Computed values

titanium(III) nitride (TiN), +2.4% axial strain in the [111] direction by MEAM (force field) -> volume 10 Å³ per atom; vs lab value: unstrained TiN (Fm-3m): volume = 9.49 Å³/atom (diffraction)
rock-salt ZrC (Fm-3m), +1.5% uniaxial strain along [110] by DFT-r2SCAN -> volume 13 Å³ per atom; vs lab value: unstrained ZrC (Fm-3m): volume = 12.98 Å³/atom (298 K, diffraction)
hexagonal nickel monoantimonide by DFT (LDA) -> volume 17 Å³ per atom; vs lab value: volume = 17.28 Å³/atom (diffraction)
TiNiGe half-Heusler by DFT-PBEsol -> volume 15 Å³ per atom